Calculated properties

1. zircon-type LuVO₄ in I4₁/amd: DFT (PBEsol) elastic constant C33 317.4 GPa, elastic constant C44 46.51 GPa, polycrystalline Poisson's ratio ν (Hill average) 0.334, polycrystalline longitudinal elastic wave velocity v_l 5.907 km/s, polycrystalline transverse sound velocity 2.946 km/s, Debye temperature derived from elastic moduli 421.9 K
2. Ti₂VCN₂ in P3m1: DFT (PBEsol) elastic constant C33 540.6 GPa, elastic constant C44 229.5 GPa, free-carrier plasma energy averaged over all directions 5.247 eV, ħω_p,ab 5.289 eV, Drude plasma frequency for light polarized along c 5.163 eV, orientation-averaged ρλ product 9.031 10⁻¹⁶ Ω m²
3. alpha-BeSO₄, biaxially strained by -2.4% in the (001) plane: DFT (PBEsol) elastic constant C33 106.7 GPa, elastic constant C44 38.34 GPa, strain energy per atom 2.428 meV atom⁻¹, average in-plane stress (tensile positive) -1.136 GPa, polycrystalline Poisson's ratio ν (Hill average) 0.133, polycrystalline longitudinal elastic wave velocity v_l 5.694 km/s
4. RbBiS₂ in R-3m: DFT (PBEsol) elastic constant C33 69.28 GPa, elastic constant C44 26.84 GPa, polycrystalline Poisson's ratio ν (Hill average) 0.261, polycrystalline longitudinal elastic wave velocity v_l 3.715 km/s, polycrystalline transverse sound velocity 2.112 km/s, Debye temperature derived from elastic moduli 230.1 K
5. MgZnO2 in P3m1: DFT (PBEsol) elastic constant C33 170.2 GPa, elastic constant C44 42.82 GPa, polycrystalline Poisson's ratio ν (Hill average) 0.355, polycrystalline longitudinal elastic wave velocity v_l 6.646 km/s, polycrystalline transverse sound velocity 3.150 km/s, Debye temperature derived from elastic moduli 463.1 K
6. SrGaSnH in P3m1, +3% [0001] uniaxial strain: DFT (PBEsol) elastic constant C33 49.97 GPa, elastic constant C44 28.36 GPa, strain energy per atom 2.715 meV atom⁻¹, tension-positive uniaxial stress 1.389 GPa, polycrystalline Poisson's ratio ν (Hill average) 0.197, polycrystalline longitudinal elastic wave velocity v_l 3.959 km/s
7. NaInSe2 in R-3m, +1.2% biaxial strain in the (0001) plane: DFT (PBEsol) elastic constant C33 56.63 GPa, elastic constant C44 22.60 GPa, strain energy per atom 1.744 meV atom⁻¹, average in-plane stress (tensile positive) 1.170 GPa, polycrystalline Poisson's ratio ν (Hill average) 0.245, polycrystalline longitudinal elastic wave velocity v_l 3.735 km/s
8. AlBAs₂ in R3m, biaxially strained by +0.8% in the (0001) plane: DFT (PBEsol) elastic constant C33 220.9 GPa, elastic constant C44 51.64 GPa, strain energy per atom 1.329 meV atom⁻¹, average in-plane stress (tensile positive) 1.486 GPa, polycrystalline Poisson's ratio ν (Hill average) 0.223, polycrystalline longitudinal elastic wave velocity v_l 6.227 km/s
9. RhCuAl2 in P3m1: DFT (PBEsol) elastic constant C33 266.4 GPa, elastic constant C44 39.85 GPa, free-carrier plasma energy averaged over all directions 6.312 eV, ħω_p,ab 6.275 eV, Drude plasma frequency for light polarized along c 6.387 eV, orientation-averaged ρλ product 8.619 10⁻¹⁶ Ω m²
10. TiHfC2 in I41/amd: DFT (PBEsol) elastic constant C33 536.1 GPa, elastic constant C44 166.2 GPa, polycrystalline Poisson's ratio ν (Hill average) 0.209, polycrystalline longitudinal elastic wave velocity v_l 7.287 km/s, polycrystalline transverse sound velocity 4.418 km/s, Debye temperature derived from elastic moduli 651.2 K
11. wurtzite ZnO in P6₃mc, pressurized to 4 GPa: DFT (PBEsol) elastic constant C33 229.3 GPa, elastic constant C44 32.32 GPa, polycrystalline Poisson's ratio ν (Hill average) 0.398, polycrystalline longitudinal elastic wave velocity v_l 6.016 km/s, polycrystalline transverse sound velocity 2.476 km/s, Debye temperature derived from elastic moduli 369.6 K [experiment: ZnO (P63mc) at ambient pressure: C33 210.9 GPa (single crystal, 300 K), transverse speed of sound 2.84 km/s (Voigt-Reuss-Hill average of measured elastic constants), Debye temperature 414 K (calorimetric, T→0 limit from published cryogenic heat capacities); ZnO (hexagonal, P63mc) at ambient pressure: C44 42.5 GPa (single crystal, 293 K); ZnO (wurtzite, P63mc) at ambient pressure: Poisson's ratio 0.35 (Voigt average from measured single-crystal stiffnesses); ZnO (zincite, P63mc) at ambient pressure: longitudinal speed of sound 6.4 km/s]
12. SrGaSiH in P3m1: DFT (PBEsol) elastic constant C33 65.76 GPa, elastic constant C44 44.43 GPa, polycrystalline Poisson's ratio ν (Hill average) 0.179, polycrystalline longitudinal elastic wave velocity v_l 5.199 km/s, polycrystalline transverse sound velocity 3.250 km/s, Debye temperature derived from elastic moduli 406.4 K
13. AgAl in R-3m: DFT (PBEsol) elastic constant C33 190.4 GPa, elastic constant C44 41.86 GPa, polycrystalline Poisson's ratio ν (Hill average) 0.329, polycrystalline longitudinal elastic wave velocity v_l 4.782 km/s, polycrystalline transverse sound velocity 2.412 km/s, Debye temperature derived from elastic moduli 317.6 K
14. chalcopyrite AgAlS₂: DFT (PBEsol) elastic constant C33 88.60 GPa, elastic constant C44 25.64 GPa, polycrystalline Poisson's ratio ν (Hill average) 0.370, polycrystalline longitudinal elastic wave velocity v_l 5.073 km/s, polycrystalline transverse sound velocity 2.301 km/s, Debye temperature derived from elastic moduli 281.4 K
15. BaHgO2 in R-3m: DFT (PBEsol) elastic constant C33 140.8 GPa, elastic constant C44 5.36 GPa, polycrystalline Poisson's ratio ν (Hill average) 0.393, polycrystalline longitudinal elastic wave velocity v_l 3.228 km/s, polycrystalline transverse sound velocity 1.355 km/s, Debye temperature derived from elastic moduli 159.5 K
16. SrAu2Si2 in I4/mmm: DFT (PBEsol) elastic constant C33 166.6 GPa, elastic constant C44 56.99 GPa, polycrystalline Poisson's ratio ν (Hill average) 0.301, polycrystalline longitudinal elastic wave velocity v_l 4.161 km/s, polycrystalline transverse sound velocity 2.221 km/s, Debye temperature derived from elastic moduli 274.9 K
17. ordered ZnS₀.₅Se₀.₅ in P3m1, biaxially strained by +0.8% in the (0001) plane: DFT (PBEsol) elastic constant C33 132.2 GPa, elastic constant C44 25.71 GPa, strain energy per atom 0.735 meV atom⁻¹, average in-plane stress (tensile positive) 1.095 GPa, polycrystalline Poisson's ratio ν (Hill average) 0.306, polycrystalline longitudinal elastic wave velocity v_l 4.767 km/s
18. delafossite AgInO2 in R-3m: DFT (PBEsol) elastic constant C33 320.7 GPa, elastic constant C44 11.12 GPa, polycrystalline Poisson's ratio ν (Hill average) 0.383
19. zircon-type YAsO₄: DFT (PBEsol) elastic constant C33 318.5 GPa, elastic constant C44 62.08 GPa, polycrystalline Poisson's ratio ν (Hill average) 0.318, polycrystalline longitudinal elastic wave velocity v_l 6.637 km/s, polycrystalline transverse sound velocity 3.430 km/s, Debye temperature derived from elastic moduli 485.0 K
20. HfRuNiSi₂ in I-4m2: DFT (PBEsol) elastic constant C33 354.6 GPa, elastic constant C44 93.71 GPa, free-carrier plasma energy averaged over all directions 4.661 eV, ħω_p,ab 3.991 eV, Drude plasma frequency for light polarized along c 5.771 eV, orientation-averaged ρλ product 12.43 10⁻¹⁶ Ω m²
21. ordered Mg₀.₅Hg₀.₅Se in P-4m2: DFT (PBEsol) elastic constant C33 55.61 GPa, elastic constant C44 20.78 GPa, polycrystalline Poisson's ratio ν (Hill average) 0.366, polycrystalline longitudinal elastic wave velocity v_l 3.437 km/s, polycrystalline transverse sound velocity 1.581 km/s, Debye temperature derived from elastic moduli 175.7 K
22. beta-cristobalite SiO₂ in I-42d, pressurized to 4 GPa: DFT (PBEsol) elastic constant C33 99.73 GPa, elastic constant C44 26.75 GPa, polycrystalline Poisson's ratio ν (Hill average) 0.184, polycrystalline longitudinal elastic wave velocity v_l 5.382 km/s, polycrystalline transverse sound velocity 3.351 km/s, Debye temperature derived from elastic moduli 467.6 K [experiment: SiO2 (alpha-quartz, P3121) at ambient pressure: Debye temperature 572 K (single crystal, 298 K, from elastic constants); SiO2 (amorphous) at ambient pressure: Poisson's ratio 0.17 (glass), transverse speed of sound 3764 m/s (293 K, fused silica); SiO2 (quartz, P3121) at ambient pressure: longitudinal speed of sound 6.04 km/s]
23. Ba₂HfO₄ in I4/mmm: DFT (PBEsol) elastic constant C33 207.5 GPa, elastic constant C44 44.94 GPa, polycrystalline Poisson's ratio ν (Hill average) 0.283, polycrystalline longitudinal elastic wave velocity v_l 5.234 km/s, polycrystalline transverse sound velocity 2.877 km/s, Debye temperature derived from elastic moduli 376.7 K
24. wurtzite GaN in P6₃mc: DFT (PBEsol) elastic constant C33 383.8 GPa, elastic constant C44 91.03 GPa, polycrystalline Poisson's ratio ν (Hill average) 0.263, hardness (Vickers, empirical estimate) 16.14 GPa, polycrystalline longitudinal elastic wave velocity v_l 7.374 km/s, polycrystalline transverse sound velocity 4.181 km/s [experiment: C33 398 GPa (wurtzite, single crystal, bulk), C44 105 GPa (single crystal, 300 K), Poisson's ratio 0.18 (single crystal, 298 K), Knoop hardness 10.8 GPa (wurtzite, 300 K), longitudinal speed of sound 7.799 km/s (single crystal, average of measured single-crystal elastic constants), transverse speed of sound 4.44 km/s (from the single-crystal elastic constants)]